Computed values

Ti2Co (1 1 0) in I4/mmm, 10.4 Å thick layer; GGA-PBEsol; ⟨d_NN⟩: 2.449 angstrom; z_max − z_min of the slab's atomic positions: 8.287 angstrom; shortest nearest-neighbor distance: 2.411 angstrom
isoferroplatinum (FePt3), substitutional Mg impurity at the Fe site (Mg_{Fe}), sublattice concentration 1/8; DFT-LDA (remark: not the ground state); substitutional energy: -2.09 eV
In6AlSb7 in R3, neutral Al on the In site (Al_{In}) (site 2 of 2), 42-atom host supercell, chemical potentials taken from the elemental phases; HSE (remark: doubtful: it includes the strain energy of another functional's geometry); formation enthalpy: -0.03 eV
HfMn2P2 in I4/mmm; PBEsol+SOC; computed bandgap energy: 0.00 eV
In2Al3PAs4 in I-4m2, neutral native As interstitial (As_{i}), 30-atom host supercell, chemical potentials taken from the elemental phases; PET-OMat-S (machine-learned potential); formation enthalpy: 2.48 eV
Ti4Ni5Ag3Al4 in P-43m; HSE; density of states N(E) averaged over approximately E_F ± 0.4 eV: 0.432 states/eV per atom
CrMoCN in P-3m1, (11-20) surface, 4.1 Å film; GGA-PBEsol; density of states N(E) averaged over approximately E_F ± 0.2 eV: 0.798 states/eV per atom
BaBi2Al2O7 in R32, substitutional Sn impurity at the Bi site (Sn_{Bi}), sublattice concentration 1/8; EV93; total spin magnetic moment of the cell: 1.001 μB; largest local spin magnetic moment μ_spin: 0.323 μB
In3Ga4AlSb8 in Pm, neutral Ga on the In site (Ga_{In}) (site 2 of 3), calculated in a cell of 32 atoms; r²SCAN; average outward displacement of the defect's nearest neighbors: -0.112 angstrom; maximum host-atom displacement: 0.124 angstrom
NaCuF3 in Pnma; GGA-PBEsol (remark: doubtful: it relaxed to a cell whose proportions differ from the given one's by over 8%); magnetic moment: 0.20 μ_B/atom
CaMg4Au2 in P42/mnm, (001) surface, 4.4 Å film; r²SCAN; density of states N(E) averaged over approximately E_F ± 0.2 eV: 0.461 states/eV per atom
MgCu4Bi in F-43m, substitutional Sn impurity at the Bi site (Sn_{Bi}), sublattice concentration 1/4; r²SCAN (remark: doubtful); substitutional energy: -0.76 eV
Y8ZnP3Te4 in R-3m, neutral P interstitial, 32-atom cell, from the pure elements; WC (remark: doubtful: it includes the strain energy of another functional's geometry); formation enthalpy: -1.36 eV
powellite (CaMoO4), substitutional Si impurity at the O site (Si_{O}), sublattice concentration 1/16; HSE03; computed gap between the highest occupied and lowest unoccupied levels: 1.290 eV; total spin magnetic moment of the cell: 0.000 μB; largest local spin magnetic moment μ_spin: 0.494 μB
Fe3Nb3SO11 in P1, mid pair; GGA-PBEsol (remark: not the ground state); total spin magnetic moment of the cell: 28 μB; largest local spin magnetic moment μ_spin: 3.810 μB
Sn2HgBi2 in P-1; GGA-PBEsol; atomic volume: 28.3 Å^3/atom
Sr2HfTe4 in Pbam, (010) surface, 13.1 Å film; HSE; computed bandgap energy: 1.45 eV
Co7Pd2Ni5 in P3m1, substitutional Au impurity at the Pd site (Au_{Pd}) (next to 6 Ni and 6 Pd), 16.7% Au-doped; SOGGA; density of states N(E) averaged over approximately E_F ± 0.4 eV: 1.236 states/eV per atom; spin polarization near the Fermi level: -64.40 %; total spin magnetic moment of the cell: 45.66 μB; largest local spin magnetic moment μ_spin: 1.764 μB
V5Ru2 (0 0 1) in C2/m, 13.1 Å thick layer; HSE (remark: doubtful: it includes the strain energy of another functional's geometry); surface energy γ: 3.30 J m⁻²
BiO2 in C2/c; r²SCAN; atomic volume: 14.3 Å^3/atom; vs observed: volume 13.98 Å³/atom (diffraction)
MnZn2N3 (1 0 0) in Cmc21, 4.7 Å thick layer; PBEsol+DMFT (remark: not the ground state); computed bandgap energy: 0.00 eV
Ta2W3Al6 in Amm2; vdW-DF-cx (remark: doubtful: it includes the strain energy of another functional's geometry); alloy formation enthalpy from the Cmmm parent compounds Ta5Al6 and W5Al6: -7.037 meV/atom
Ir2PdGa3 (1 0 1) in P4/mmm, 5.6 Å thick layer; r²SCAN; density of states N(E) averaged over approximately E_F ± 0.2 eV: 0.412 states/eV per atom
Al4CO4 in Cmc21, substitutional As impurity at the C site (As_{C}), sublattice concentration 1/6; GGA-PBEsol; substitutional energy: 2.78 eV